Simulation summary

GaAl2PAs2 (#156), [0001] axis strained uniaxially by -1% by HSE06@PBE -> theoretical minimum direct band gap 2.223 eV
Mo2Se3Te (P3m1) by hybrid DFT (HSE06) -> theoretical minimum direct band gap 1.498 eV [expt.: Mo2Se3Te (alloy, P63/mmc): optical gap 1.42 eV (1 layer, photoluminescence peak)]
RbSnF3 (Pm-3m), on the lattice of CsSnF3 by DFT (r2SCAN) -> theoretical minimum direct band gap 1.984 eV
Pb2ZrSnO6 (Pmm2) by HSE06@PBE -> theoretical minimum direct band gap 3.923 eV
Mg5S2Se2Te (#119) by optB88-vdW -> theoretical minimum direct band gap 2.185 eV
Sr2HfSnO6 (#83), biaxial ε_∥ = +2%, (001) plane by HSE06@PBE -> theoretical minimum direct band gap 5.415 eV
rock-salt NaF (Fm-3m), at 4 GPa by rSCAN -> theoretical minimum direct band gap 7.574 eV [expt.: NaF (Fm-3m) at ambient pressure: band gap 11.5 eV (approximate)]
Si2As2O (#36) by DFT (PBEsol) -> theoretical minimum direct band gap 1.198 eV
RbBSe3 (#14), biaxial ε_∥ = +1.6%, (100) plane by DFT (PBEsol) -> theoretical minimum direct band gap 1.612 eV
KLaSn2O6 (P4/mmm), at 2.5 GPa by PBE0@PBE -> theoretical minimum direct band gap 4.666 eV
beta-Sn3N4 by DFT (LDA) (remark: doubtful: the gap is so narrow that the bands may be crossed or inverted) -> theoretical minimum direct band gap 0.104 eV [expt.: Sn3N4 (γ, spinel, Fd-3m): band gap 1.6 eV (direct, approximate)]
PbZrO3 (#99) by HSE06@PBE -> theoretical minimum direct band gap 3.744 eV